{"formula": "Cu2NiSiS3Te", "sg": "Cm", "xc": "HISS", "volume [Å³ per atom]": 19.7}
{"formula": "trigonal Li2GeF6", "sg": "#162", "observed": "Li2GeF6 (P321): volume 10.48 Å³/atom (diffraction)", "xc": "SevenNet-l3i5 (machine-learned potential)", "volume [Å³ per atom]": 10.3}